Computed values

Compound; Symmetry; System; observed; Functional; Remark; Result
PdMo8; I4/mmm; -; -; MACE-MPA-0 (machine-learned potential); -; lowest optical phonon at the zone centre (negative if imaginary) 60.46 cm⁻¹
Mo6Ge2P; P-62m; -; -; PBEsol+DMFT; -; "largest lasting moment of a d shell in the paramagnet 0.177 μB; largest instantaneous moment of a d shell 1.782 μB; mass enhancement of the quasiparticles 1.137"
HgZnCdSe3; Cc; -; -; PET-OMat-S (machine-learned potential); without LO-TO splitting; highest zone-center phonon frequency 194 cm-1
CoZn2MnSe4; P-42m; +1.5% uniaxial strain parallel to [001]; -; DFT-PBEsol; doubtful; lowest optical phonon at the zone centre (negative if imaginary) 57.72 cm⁻¹
thorium nitride iodide; P4/nmm; -; -; r2SCAN+D3(BJ); -; lowest optical phonon at the zone centre (negative if imaginary) 61.05 cm⁻¹
kotulskite (palladium monotelluride); -; -0.75% uniaxial strain parallel to [0001]; -; DFT (LDA); doubtful; mean Fermi velocity 5.760 10⁵ m/s
BaSiN2; I-42d; (110) plane strained biaxially by +0.8%; -; SOGGA11; -; "lowest optical phonon at the zone centre (negative if imaginary) 80.08 cm⁻¹; mean electronic relative permittivity 5.952; long-wavelength refractive index (mean over directions) 2.440"
AgBiSeF2; Cmcm; -; -; WC; doubtful: it includes the strain energy of another functional's geometry; formation energy -1.2 eV/atom
antimonselite (antimony selenide); -; (100) plane strained biaxially by -2%; unstrained Sb2Se3 (Pnma): volume 27.09 Å³/atom (diffraction); PET-OMat-S+D3(BJ) (machine-learned potential); -; volume 26 Å³/atom
ordered CdSe0.75S0.25; Amm2; -; CdSe0.75S0.25 (alloy, P63mc): refractive index 2.38 (film, transmission); GAM; doubtful; "mean electronic relative permittivity 6.777; long-wavelength refractive index (mean over directions) 2.603"
InSrNaF6; P312; constrained to the NaSrGaF6 lattice; -; DD-r2SCANH; -; calculated band gap 11.7 eV
Ba4AsBiO; I4mm; -; -; r2SCAN+D3(BJ)-ATM; -; formation energy -1.8 eV/atom
ordered CsK0.5Rb0.5AuP; Pm; -; -; DFT-PBEsol; doubtful; mean electron effective mass 0.50 m_e
V5Sc; Cmmm; constrained to the ScMo5 lattice; -; DFT-r2SCAN; without LO-TO splitting; highest zone-center phonon frequency 243 cm-1
Mo4TiNb; Cmmm; -; -; DFT-HSE06; -; volume 16 Å³/atom
ordered Ga0.25Al0.75Sb0.75As0.25; Pm; -; -; PET-OMAD-S (machine-learned potential); -; volume 27 Å³/atom
SnCd3Se4; I-42m; -2% uniaxial strain parallel to [100]; -; mBEEF; -; volume 31 Å³/atom
MoSiC2; P3m1; -; -; PBEsol+DMFT; -; "largest lasting moment of a d shell in the paramagnet 0.176 μB; largest instantaneous moment of a d shell 1.742 μB; mass enhancement of the quasiparticles 1.124"
platinum; I4/mmm; -; Pt (Fm-3m): volume 15.09 Å³/atom (diffraction); DFT-PBEsol; -; volume 15 Å³/atom
Sn2WZrSe6S2; C2/m; -; -; DFT-HSE06; -; volume 26 Å³/atom
MoPt; Amm2; -; -; WC; -; calculated band gap 0.0 eV
GaBi3O; Pm-3m; -; -; TPSS; -; formation energy -0.1 eV/atom
Mg2HgZnS4; R3m; -; -; DFT-PBEsol; -; formation energy -0.9 eV/atom
InCuAg; I4mm; (100) plane strained biaxially by -3%; -; PET-MAD-S 1.6 (machine-learned potential); -; lowest optical phonon at the zone centre (negative if imaginary) 107.4 cm⁻¹